DFT results

Formula	Symmetry	System	measured	Functional	Remark	Calculated VBM–CBM gap [eV]
lithium perrhenate	I-4	-	-	mBEEF	doubtful	4.56
MgZn2SSe2	I-4m2	+1% biaxial strain in the (100) plane	-	PBEsol+D3(BJ)	-	1.68
ScSbFe2O6	R3	using the ScSbNi2O6 cell parameters	-	PBEsol+DMFT	-	2.01
strontium telluride	P63/mmc	+2.4% axial strain in the [11-20] direction	unstrained SrTe (Fm-3m): smallest direct gap = 3.6 eV (optical spectroscopy)	hybrid DFT (HSE06)	-	2.54